First-principles data

Formula	Space group	Case	Functional	Remark	Result	experiment
Ta2BaAs2O11	R-3m, no. 166	+2.4% biaxial strain in (11-20), no Poisson relaxation	AM05	-	calculated lowest direct bandgap 2.651 eV	-
ZrS	P4/nmm, no. 129	under biaxial strain of +1.6% in the (110) plane	HSE06	doubtful	Fermi velocity averaged over the Fermi surface 5.110 10⁵ m/s	-
ZnSrSb	P6_3/mmc, no. 194	-	PET-OMAD-S (machine-learned potential)	-	cell volume per atom 27.0 Å^3/atom	-
TiMgLi2Se4	P2/m, no. 10	using the Li2MgZrSe4 cell parameters	r²SCAN	without LO-TO splitting	top zone-centre optical mode 310 cm-1	-
LuSbO4	P2_1/c, no. 14	-	LDA	doubtful: it includes the strain energy of another functional's geometry	E_form -2.68 eV atom⁻¹	-
Zn5HgS3Se3	P3m1, no. 156	-	r²SCAN	without LO-TO splitting	top zone-centre optical mode 331 cm-1	-
Hf2TiN2	R-3m	-	PBEsol	-	Hill shear modulus 118.5 GPa; VRH Young's modulus 298.4 GPa; elastic stiffness constant C11 370.8 GPa; elastic stiffness constant C12 74.01 GPa; elastic stiffness constant C13 150.4 GPa; elastic stiffness constant C33 384.6 GPa	-
W3NbPt4	I4/mmm, no. 139	-	PET-MAD-S 1.6 (machine-learned potential)	-	minimum optical phonon frequency ω_min at the Γ point (imaginary modes negative) 16.47 cm-1	-
CaAsS3	R-3, no. 148	-	HSE06+D3	-	ρ_calc 2.722 g/cm³; average distance from each atom to its closest neighbor 2.293 Å; a-axis length 6.623 Å; lattice constant c 20.34 Å; As–neighbour distance averaged over the 4 closest atoms 2.214 Å	-
GaNaSe2	I-42d, no. 122	-	PET-MAD-S 1.6 (machine-learned potential)	-	E_form -1.02 eV atom⁻¹	-
Al3AgSb2Te2	P-4m2, no. 115	-	DSH	-	calculated lowest direct bandgap 1.718 eV	-
AlNi2	Cmc2_1, no. 36	at 10 GPa	HISS	-	minimum optical phonon frequency ω_min at the Γ point (imaginary modes negative) 91.90 cm-1	-
IrAgCs2Cl6	P-3m1, no. 164	-	PET-OMAD-S (machine-learned potential)	-	E_form -1.17 eV atom⁻¹	-
AlIn3P4	I-42m, no. 121	-	r²SCAN	-	minimum optical phonon frequency ω_min at the Γ point (imaginary modes negative) 77.95 cm-1; average high-frequency dielectric constant 8.931; mean long-wavelength refractive index 2.989	-
LaYMn2Co2P4	C222	-	PBEsol+SOC	-	calculated E_gap 0.00 eV	-
SnMn2	P4/nmm, no. 129	-	HSE06	doubtful	cell volume per atom 20.0 Å^3/atom	SnMn2 (P63/mmc): volume = 15.23 Å³/atom (diffraction)
Sb4S3SeTe2	R3m, no. 160	[11-20], [1-100] shear strain component = +5.4%	r2SCAN+D3(BJ)	without LO-TO splitting	top zone-centre optical mode 267 cm-1	-
Sn4HgSeTe4	I4mm, no. 107	using the PbSn4SeTe4 cell parameters	HISS	-	calculated E_gap 0.00 eV	-
SbOCl2Br	C2/m	-	r²SCAN	doubtful: it includes the strain energy of another functional's geometry	E_form -0.87 eV atom⁻¹	-
Y2O2Te	I4/mmm, no. 139	-	r²SCAN	without LO-TO splitting	top zone-centre optical mode 518 cm-1	-
K4OBrI	I4mm, no. 107	-	SCAN+rVV10	-	calculated E_gap 1.48 eV	-
MgZnSSe	R3m	at 0.5 GPa	PBEsol	-	cell volume per atom 22.3 Å^3/atom	-
Al2CoFe	Fm-3m, no. 225	at 10 GPa	BEEF-vdW	-	cell volume per atom 11.1 Å^3/atom	-
AgCuAl4	R-3m	on the lattice of RuCuAl4	LDA	-	density of states within about 0.2 eV of the Fermi energy 0.272 states/eV per atom	-